Cs4RbAuO2Te [P4/mmm], on the lattice of Cs4RbAuO2Se | r2SCAN | average nearest-neighbor distance 2.720 Å | average Te-site bond length (12 nearest neighbors) 3.993 Å
AsS [P6$_3$/mmc] | r2SCAN | mean density of states in a window of roughly ±0.2 eV centred on E$_F$ 0.431 states/eV per atom | average Fermi velocity 9.578 10⁵ m/s
BaSrZrMnO$_6$ [F$\bar{4}$3m], parallel spin alignment | r2SCAN | largest single-site spin moment (m$_{max}$) 2.491 μ_B
Pt$_5$PbGe [P4/mmm] | HSE06 | formation enthalpy -0.4 eV/atom
Cs$_2$OsCl$_2$Br$_4$ [I4/mmm] | SevenNet-0 (machine-learned potential) | elastic stiffness coefficient c$_{44}$ 3.31 GPa | Poisson's ratio ν$_H$ in the Hill approximation 0.361 | longitudinal sound speed in the polycrystalline material 1.565 km/s | transverse elastic wave velocity in the polycrystal 0.730 km/s | Debye temperature from elastic constants 73.87 K
Be$_4$Mg$_2$SeTe$_5$ [Cm] | HSE06 | theoretical E$_{gap}$ 2.9 eV
Ga5SeS4 [Immm] | HSE06 | mean atomic volume 18 Å^3/atom
Ba4AsTe2I [I4/mmm] | PBEsol | harmonic mean of the directional hole effective masses 0.437 m₀ | VRH shear modulus G 16.58 GPa | Hill Young's modulus E$_H$ 41.93 GPa | elastic stiffness coefficient c$_{11}$ 76.02 GPa | elastic stiffness coefficient c$_{12}$ 8.17 GPa
BaSrSnO$_4$ [Cmcm] | rigid-ion Morse (force field) | mean atomic volume 16 Å^3/atom
Nb$_2$AuC [P6$_3$/mmc], (11$\bar{2}$0) plane strained biaxially by +1% | r2SCAN | cell length a 3.179 Å | c-axis length 13.96 Å | density ρ 10.83 g/cm^3 | average nearest-neighbor distance 2.366 Å | min. Nb–1NN distance 2.176 Å | longest Nb–X distance (X = first-shell neighbor) 2.193 Å; vs experiment: unstrained Nb2AuC (P63/mmc): a = 3.175, c = 14.062 Å (powder, X-ray diffraction)
MgSiO$_3$ post-perovskite [Cmcm] | r2SCAN+D3(BJ) (remark: doubtful: it includes the strain energy of another functional's geometry) | formation enthalpy -2.8 eV/atom; vs experiment: MgSiO3 (enstatite (α1), Pbca): formation enthalpy = -1550 kJ/mol (298 K)
C$_6$F$_4$S$_4$ [P2$_1$/c] | r2SCAN+D3(BJ) | theoretical E$_{gap}$ 1.0 eV
TiCoCu [P4/nmm] | mBEEF | mean density of states in a window of roughly ±0.2 eV centred on E$_F$ 0.463 states/eV per atom | spin polarisation near the Fermi level -30.12 % | largest single-site spin moment (m$_{max}$) 1.300 μ_B
InBi [P4/nmm], (100) plane strained biaxially by -3.6% | LDA | mean density of states in a window of roughly ±0.2 eV centred on E$_F$ 0.291 states/eV per atom
KClF$_6$ [R$\bar{3}$m] | BLYP+D3 | B$_0$ 40 GPa
InGa$_3$As$_2$Sb$_2$ [Pmm2] | PBE0-1/3 | theoretical E$_{gap}$ 1.3 eV
LuCo$_2$In [Pmma] | r2SCAN | magnetic moment per atom 0.8 μ_B/atom
In$_4$NPAs$_2$ [P$\bar{4}$m2] | SCAN | theoretical E$_{gap}$ 0.0 eV
monoclinic YHO$_2$ | PBEsol | theoretical E$_g$^dir 4.184 eV
RbYO$_2$ [R$\bar{3}$m] | SevenNet-l3i5+D3(BJ) (machine-learned potential) | mean atomic volume 17 Å^3/atom
CaCd$_2$SSe$_2$ [Imm2] | PET-OMat-S (machine-learned potential) | lowest Γ-point phonon frequency excluding acoustic modes (imaginary reported as negative) 39.94 1/cm
ZrTi$_2$Pd$_5$ [Imm2] | r2SCAN+D3(BJ) | mean density of states in a window of roughly ±0.4 eV centred on E$_F$ 0.646 states/eV per atom
Hf3Zr3CoBi2 [P-62m], -1% biaxial strain in the (0001) plane | PET-MAD-S 1.6 (machine-learned potential) | mean atomic volume 21 Å^3/atom
LuSc$_2$ZnN [P4/mmm] | HISS | theoretical E$_{gap}$ 0.0 eV
C$_5$H$_5$NO$_3$S [P2$_1$/c], at a pressure of 2 GPa | TASK | theoretical E$_g$^dir 3.520 eV
Ga$_6$AsSb$_5$ [R3] | r2SCAN | mean atomic volume 28 Å^3/atom
AlMo5 [Cmmm] | HSEsol | theoretical E$_{gap}$ 0.0 eV
CsK$_2$InBr$_4$ [I4/mmm] | LDA | harmonic mean of the directional hole effective masses 0.510 m₀
FePd$_5$Sb [P4/mmm] | HSE06 | theoretical E$_{gap}$ 0.0 eV
KCoO$_2$ [R$\bar{3}$m] | PBEsol | lowest Γ-point phonon frequency excluding acoustic modes (imaginary reported as negative) 145.8 1/cm
PbLaAgSe3 [P21/m], on the lattice of BaLaAgSe3 | r2SCAN | threshold energy for strong absorption (10 per micrometer) 2.349 eV | reflectivity R(λ = 589 nm) 31.40 % | refractive index at 589 nm 3.531 | Im(ñ) at 589 nm 0.243 | refractive index at 193 nm 1.377 | Im(ñ) at 193 nm 1.752
LiGeBiSe$_3$ [P3m1] | LDA | formation enthalpy -0.6 eV/atom